{"formula": "MnP-type chromium phosphide", "lab value": "volume 12.47 Å³/atom (diffraction)", "xc": "DFT (r2SCAN)", "volume [Å³ per atom]": 12}
{"formula": "Bi₂STe₂", "case": "freestanding sheet", "xc": "DFT (PBE)", "remark": "without LO-TO splitting", "top optical phonon [cm⁻¹]": 207}
{"formula": "Cd₂AsCl", "sg": "R-3m", "xc": "PET-OMat-S (machine-learned potential)", "energy of formation [eV per atom]": -0.4}
{"formula": "Rb₂P₃", "sg": "Fmmm", "xc": "DFT (PBE)", "elastic Debye temperature [K]": 181.1}
{"formula": "PbVOF₄", "sg": "Fdd2", "xc": "PBE+U", "volume [Å³ per atom]": 15}
{"formula": "Sr₂RuNbO₆", "sg": "P4/mbm", "xc": "DFT (PBEsol)", "density of states within about 0.4 eV of the Fermi level [states/eV per atom]": 0.290, "spin polarisation near the Fermi level [%]": -35.36, "largest spin moment on one atom [μB]": 0.847, "energy relative to the I4/m order [meV/atom]": 32.10}
{"formula": "fcc nickel", "lab value": "shear modulus 76 GPa (fcc), Young's modulus 200 GPa (fcc, 298 K), C12 150 GPa (fcc, single crystal, 300 K)", "xc": "DFT (PBE)", "density of states within about 0.2 eV of the Fermi level [states/eV per atom]": 1.646, "mean Fermi velocity [10⁵ m/s]": 2.866, "spin polarisation near the Fermi level [%]": -78.67, "shear modulus (Hill average) [GPa]": 96.70, "Young's modulus (Hill average) [GPa]": 250.1, "elastic constant C12 [GPa]": 161.6}
{"formula": "ReBiO₄", "sg": "Cmcm", "lab value": "volume 13.20 Å³/atom (diffraction)", "xc": "DFT (LDA)", "volume [Å³ per atom]": 13}
{"formula": "Ga₄N₃P", "sg": "Imm2", "xc": "PET-OMAD-S+D3(BJ) (machine-learned potential)", "energy of formation [eV per atom]": -0.1}
{"formula": "ZnCdAl4O8", "sg": "F-43m", "xc": "DFT (LDA)", "remark": "doubtful", "hole mass (harmonic mean over directions) [m_e]": 0.899}
{"formula": "AgInBr₄", "sg": "P3m1", "xc": "optB88-vdW", "density of states within about 0.2 eV of the Fermi level [states/eV per atom]": 0.923}
{"formula": "ordered MgS₀.₇₅Te₀.₂₅", "sg": "Cm", "xc": "revPBE", "calculated band gap [eV]": 1.9}
{"formula": "hexagonal lutetia", "case": "biaxial ε∥ = -1.5%, (0001) plane", "xc": "PBE+D3", "lowest optical phonon at the zone centre (negative if imaginary) [cm⁻¹]": 100.6}
{"formula": "CsLiSO", "sg": "P3m1", "xc": "revTPSS", "volume [Å³ per atom]": 26}
{"formula": "ErTlSe₂", "sg": "R-3m", "xc": "DFT (PBEsol)", "remark": "doubtful", "density of states within about 0.2 eV of the Fermi level [states/eV per atom]": 0.939, "spin polarisation near the Fermi level [%]": -74.91}
{"formula": "ScMn₆Ge₆", "sg": "P6/mmm", "xc": "MACE-MPA-0 (machine-learned potential)", "energy of formation [eV per atom]": -0.4}
{"formula": "WPBr", "case": "freestanding sheet", "xc": "DFT (PBE)", "lowest optical phonon at the zone centre (negative if imaginary) [cm⁻¹]": 130.1}
{"formula": "ordered In₀.₈Ga₀.₂P", "sg": "Cm", "case": "biaxial ε∥ = +3%, (010) plane", "xc": "PET-OMat-S+D3(BJ) (machine-learned potential)", "energy relative to the unstrained cell [meV/atom]": 18.31, "mean in-plane stress, positive in tension [GPa]": 3.874}
{"formula": "NiAg₂", "sg": "Immm", "xc": "DFT (r2SCAN)", "density of states within about 0.2 eV of the Fermi level [states/eV per atom]": 0.623, "mean Fermi velocity [10⁵ m/s]": 4.555}
{"formula": "FeNi", "sg": "Pm-3m", "lab value": "FeNi (P4/mmm): volume 11.49 Å³/atom (diffraction)", "xc": "DFT (PBE)", "volume [Å³ per atom]": 12}
{"formula": "L12 Ag₃In", "case": "+1.5% biaxial strain parallel to (110), zero out-of-plane strain", "xc": "revTPSS", "density of states within about 0.2 eV of the Fermi level [states/eV per atom]": 0.292, "mean Fermi velocity [10⁵ m/s]": 12.33, "energy relative to the unstrained cell [meV/atom]": 5.529, "mean in-plane stress, positive in tension [GPa]": 3.410}
{"formula": "ordered Ge₁.₅Si₁.₅N₄", "sg": "P-6", "case": "biaxial ε∥ = -1%, (0001) plane", "xc": "PET-OMat-S (machine-learned potential)", "energy relative to the unstrained cell [meV/atom]": 3.312, "mean in-plane stress, positive in tension [GPa]": -4.573}
{"formula": "In3ScO6", "sg": "R-3", "case": "R-3 order with 50% unlike pairs", "xc": "SCAN", "remark": "doubtful", "hole mass (harmonic mean over directions) [m_e]": 1.971}
{"formula": "SnSi5Ge6", "sg": "Pmm2", "xc": "GFN1-xTB (tight binding)", "calculated smallest direct gap [eV]": 0.304}